DFT results

DFT-LDA run on hexagonal Ag1 Au2 Sn1 (P-6m2), +2% biaxial strain in the (0001) plane finished: a = 4.248 Å, cell length c = 5.328 Å, crystal density = 12.38 g cm⁻³, mean NN distance = 2.712 Å, shortest bond length from Sn to its first coordination sphere = 2.798 Å, largest Sn–ligand distance in the first coordination shell = 2.798 Å
PBE+D3 run on rhombohedral Al2 P1 Sb1 (R3m), at 1 GPa finished: minimum optical phonon frequency ω_min at the Γ point (imaginary modes negative) = 70.03 cm-1
PBE+D3(BJ) run on tetragonal Ag1 O2 P1 (P4mm) (remark: doubtful) finished: formation enthalpy = -0.53 eV per atom
SCAN run on tetragonal Ga1 O6 Sr2 Ta1 (I4/m), -3% uniaxial strain along [001], other dimensions held finished: calculated lowest direct band-gap energy E_dir = 4.660 eV
DFT (PBE) run on tetragonal Ce1 O4 V1 (I41/amd) finished: a = 7.371 Å, cell length c = 6.476 Å, crystal density = 4.815 g cm⁻³, mean NN distance = 1.849 Å, shortest bond length from Ce to its first coordination sphere = 2.403 Å, largest Ce–ligand distance in the first coordination shell = 2.512 Å; vs lab value: a = 7.402, c = 6.498 Å (zircon, 300 K, neutron powder diffraction), density 4.76 g/cm³ (kusuite, tetragonal)
PBE+U run on rhombohedral Fe1 Mn1 O6 V2 (R3) finished: a = 5.164 Å, cell length c = 14.00 Å
MACE-MPA-0 (machine-learned potential) run on hexagonal Mo1 N2 Zr1 (P-6m2) finished: minimum optical phonon frequency ω_min at the Γ point (imaginary modes negative) = 161.3 cm-1
DFT (PBE) run on zinc-blende SnGe finished: average volume per atom = 30.0 Å³/atom
DFT (PBEsol) run on orthorhombic Al1 N3 W2 (Immm), at 8 GPa finished: average volume per atom = 9.2 Å³/atom
r2SCANh run on tetragonal C1 Hf4 P4 (I4/mmm), -2.4% biaxial strain in the (001) plane (remark: doubtful: the step to a band edge, which was taken from another method's bands, may not hold here) finished: calculated band gap Eg = 0.00 eV
DFT (PBE) run on wurtzite CdSe (P63mc), on the lattice of CdS (remark: doubtful) finished: εs = 9.6; vs lab value: unstrained CdSe (hexagonal, P63mc): static permittivity 10.6 (298 K)
PBE+D3(BJ) run on beta′-AgZn finished: elastic stiffness c44 = 69.55 GPa, ν_VRH = 0.380; vs lab value: C44 54.8 GPa (ultrasonic pulse-echo data of Matsuo 1980)